C1 Si1 Sn2 (No. 25); TPSS; computed bandgap: 0.0 eV
ordered Mg0.6Zn0.4O (No. 166); DFT (LDA); computed bandgap: 2.4 eV
phosphorus, two-dimensional structure; MS2; computed bandgap: 1.4 eV
ordered Rb0.75Cs0.25Cl0.75I0.25 (No. 221), -1% strain applied along the [110] axis; DFT-PBE; computed bandgap: 4.4 eV
TiZrO4 (R-3m), at 10 GPa; DFT-r2SCAN; computed bandgap: 2.2 eV [experimental value: TiZrO4 (alloy, Pbcn) at ambient pressure: band gap 3.65 eV (diffuse reflectance at room temperature)]
L12 Pd3Sn (Pm-3m); DFT-PBE; computed bandgap: 0.0 eV
O3 Pb1 Rb2 (No. 36), under biaxial strain of -1% in the (001) plane; HSE06@PBE; computed bandgap: 2.7 eV
ordered Ga0.5Al0.5BN2 (No. 156); HSE06@PBE; computed bandgap: 4.2 eV
Li2 Ni1 Pt1 Zn4 (No. 166); DFT-PBE; computed bandgap: 0.0 eV
CuSbCl4 (C2/m); DFT (LDA); computed bandgap: 0.4 eV
rock-salt SrO (Fm-3m); DFT-r2SCAN; computed bandgap: 3.8 eV [experimental value: band gap 5.8 eV]
Li3N (P6/mmm), -1.5% biaxial strain in the (10-10) plane; PBE0; computed bandgap: 2.8 eV [experimental value: unstrained Li3N (P6/mmm): band gap 2.2 eV (300 K)]
vanadium(III) oxybromide, two-dimensional structure, uniaxial Δa/a0 = +2%, with a the shortest lattice vector; DFT-PBE; computed bandgap: 0.0 eV
Ge1 Hf2 O8 Zr1 (No. 38); DFT (LDA); computed bandgap: 2.7 eV
ZrSn3S8, sheet, +2.4% biaxial strain in its plane; DFT-HSE06; computed bandgap: 1.7 eV
SnBiSbTe4, sheet; HSE06@PBE; computed bandgap: 0.9 eV
ordered NiGe0.25Si0.75 (No. 6); DFT (LDA); computed bandgap: 0.0 eV
InAl3O6 (Cm); HSE06@PBE; computed bandgap: 4.3 eV
Co1 Ni1 W2 (No. 123); WC (remark: not the ground state); computed bandgap: 0.0 eV
3R-MoSSe (R3m); GW (G0W0 from PBE); computed bandgap: 1.0 eV [experimental value: MoSSe (P3m1): optical gap 1.78 eV (film, 1 layer, 0 K, photoluminescence of the neutral exciton)]
B4 In2 N3 P3 (No. 38), at a pressure of 4 GPa; HSE06@PBE (remark: doubtful: the step to a band edge, which was taken from another method's bands, may not hold here); computed bandgap: 0.7 eV
SnSi3Ge4 (Amm2), +1.2% biaxial strain in the (001) plane; DFT-r2SCAN; computed bandgap: 0.3 eV
Li1 Mn3 Na1 O6 (No. 5), uniaxial [100] strain of +3%, laterally clamped; DFT-PBEsol; computed bandgap: 0.4 eV
Nd2PtO4 (Cmmm), on the lattice of Nd2NiO4; DFT-HSE06; computed bandgap: 0.0 eV
ordered In0.75Al0.25As (No. 6); HSE06@PBE; computed bandgap: 0.8 eV
ordered In0.5Al0.5As (No. 156), +3.6% strain applied along the [0001] axis; HSE06@PBE; computed bandgap: 0.8 eV
ordered CdS0.5Se0.5 (No. 156), at a pressure of 2 GPa; DFT-PBEsol; computed bandgap: 0.7 eV
ordered WS0.5Se1.5 (No. 156), +0.5% strain applied along the [1-100] axis; GW (G0W0 from PBE); computed bandgap: 1.2 eV
Pb1 Si1 Sn2 (No. 115), same cell size and shape as Sn2GeSi; DFT-PBE; computed bandgap: 0.0 eV
Br6 P1 Tl3 (No. 225), at a pressure of 0.5 GPa; PW91; computed bandgap: 0.5 eV
CsPd2F5 (Imma), +2.25% biaxial strain in the (001) plane, other dimensions held; DFT-PBE; computed bandgap: 0.0 eV
AlBN2 (P3m1), -4.5% biaxial strain in the (0001) plane; HSE06@PBE; computed bandgap: 4.5 eV